Computed values

With r2SCAN, we obtain for TiSiO4 (space group F-43m) an atomic volume of 20.5 A^3/atom.
Calculations on Cd2AlIn3O8 (space group R-3m, rhombohedral) (+1.2% biaxial strain in the (0001) plane) with PBE yield an atomic volume of 13.7 A^3/atom.
With LDA, we obtain for TaSiC2 (space group R3m) an atomic volume of 12.0 A^3/atom.
In the lab, unstrained TiS2 (P-3m1) shows a volume of 19.14 Å³/atom (diffraction). Calculations on 1T-TiS2 (space group P-3m1, trigonal) (+1% biaxial strain in the (0001) plane) with GFN1-xTB (tight binding) (remark: doubtful: it relaxed to a cell whose proportions differ from the given one's by over 8%) yield an atomic volume of 17.6 A^3/atom.
Calculations on FePd (space group R-3m) with MACE-MPA-0 (machine-learned potential) yield an atomic volume of 14.1 A^3/atom.
With PBEsol, we obtain for Li2FeCoO4 (space group C2/m, monoclinic) an atomic volume of 8.4 A^3/atom.
Experimentally, unstrained SrSnO3 (Pnma) has a volume of 13.07 Å³/atom (diffraction). With MACE-MPA-0 (machine-learned potential), we obtain for SrSnO3 (space group R-3, rhombohedral) (-2% uniaxial strain along [0001]) an atomic volume of 15.1 A^3/atom.
Measurements on ZrSi (Cmcm) find a volume of 17.49 Å³/atom (diffraction). Calculations on ZrSi (space group Cmmm, orthorhombic) with r2SCAN yield an atomic volume of 18.3 A^3/atom.
As measured, RbI (Fm-3m) at ambient pressure has a volume of 49.21 Å³/atom (diffraction). With SevenNet-l3i5 (machine-learned potential), we obtain for rock-salt RbI (at 1 GPa) an atomic volume of 48.2 A^3/atom.
Calculations on Ga3P2Sb (space group P3m1, trigonal) with r²SCAN+D3(BJ) yield an atomic volume of 22.6 A^3/atom.
Calculations on SiGe (space group Pmma, orthorhombic) (+2.4% biaxial strain in the (100) plane) with r²SCAN+rVV10 yield an atomic volume of 22.1 A^3/atom.
With SevenNet-l3i5+D3(BJ) (machine-learned potential), we obtain for SbGa4PAs4 (space group Cm, monoclinic) an atomic volume of 23.7 A^3/atom.
Calculations on CoCu3 (space group Cmmm) with SevenNet-0 (machine-learned potential) yield an atomic volume of 11.6 A^3/atom.
Calculations on Hg3Sb (space group Pmmm) with PBEsol yield an atomic volume of 25.2 A^3/atom.
Calculations on AsRuO3 (space group R3m, rhombohedral) (+1.6% biaxial strain in the (0001) plane) with PBEsol yield an atomic volume of 12.8 A^3/atom.
Experimentally, Nb (Im-3m) has a volume of 18.56 Å³/atom (diffraction). Calculations on hcp Nb with MACE-MPA-0 (machine-learned potential) yield an atomic volume of 18.8 A^3/atom.
Calculations on B2 TaW with PBE yield an atomic volume of 17.1 A^3/atom.
With PBE, we obtain for InGaS3 (space group C2/m, monoclinic) (+1% biaxial strain in the (100) plane) an atomic volume of 22.6 A^3/atom.
Calculations on Cs2Zn3ZrF12 (space group R-3m, rhombohedral) with r2SCAN yield an atomic volume of 17.0 A^3/atom.
With Stillinger-Weber (force field), we obtain for CdHgTe2 (space group P-4m2, tetragonal) (+2% biaxial strain in the (100) plane) an atomic volume of 34.6 A^3/atom.
With EAM (force field), we obtain for TiMoCu2 (space group P4mm) (remark: doubtful: it relaxed to a cell whose proportions differ from the given one's by over 8%) an atomic volume of 14.6 A^3/atom.
Calculations on In2Ga2SeTe3 (space group Fmm2) (+1.5% biaxial strain in the (100) plane) with r2SCAN yield an atomic volume of 30.9 A^3/atom.
With r2SCAN, we obtain for Ge8S3Se5 (space group C2/m) (at 1.5 GPa) an atomic volume of 20.7 A^3/atom.
With r2SCAN, we obtain for RbZnCO3F (space group P-6m2) an atomic volume of 13.3 A^3/atom.
Calculations on Cd3ZnS3Se (space group Ima2) with r2SCAN yield an atomic volume of 24.6 A^3/atom.
With PBEsol, we obtain for Tl3CeF6 (space group Fm-3m, cubic) (at 0.5 GPa) an atomic volume of 22.2 A^3/atom.
With PBEsol, we obtain for ZrTa3WC5 (space group Cm, monoclinic) (-0.75% biaxial strain in the (010) plane) an atomic volume of 11.0 A^3/atom.
With vdW-DF-cx, we obtain for WPtS4 (space group P2/m) (at 1 GPa) an atomic volume of 17.9 A^3/atom.
Calculations on HfTi3O8 (space group Cmmm, orthorhombic) (-1% biaxial strain in the (001) plane) with PBEsol yield an atomic volume of 10.7 A^3/atom.
Experiment gives CrSi2 (P6222) a volume of 12.02 Å³/atom (diffraction). Calculations on C40 CrSi2 (space group P6222) with vdW-DF-cx yield an atomic volume of 11.8 A^3/atom.
With PBE, we obtain for Ni4In7Sb (space group R3m, rhombohedral) (+2.4% biaxial strain in the (0001) plane) an atomic volume of 20.8 A^3/atom.
Calculations on YSc6N7 (space group R-3m) with PBEsol yield an atomic volume of 11.6 A^3/atom.